Calculated properties

In the lab, SSeSn (alloy, P-3m1) shows a band gap of 1.59 eV (nanostructure, diffuse reflectance). Calculations on SSeSn (P3m1) (-1.6% isotropic strain within the (0001) plane) with revPBE+D3(BJ) yield a calculated band gap of 0.3 eV. Measurements on In0.5Ga0.5N (alloy, wurtzite, P63mc) find a band gap of 1.75 eV (film, 295 K, optical absorption). With HSEsol, we obtain for InGaN2 (P3m1) a calculated band gap of 1.2 eV. Calculations on Bi2FeO6Sc (R3) (-2% isotropic strain within the (0001) plane) with DFT-PBE yield a calculated band gap of 1.0 eV. With DFT-PBEsol, we obtain for Ba2CoNiSe4 (P4mm) (on the lattice of Ba2CoNiS4) a calculated band gap of 0.0 eV.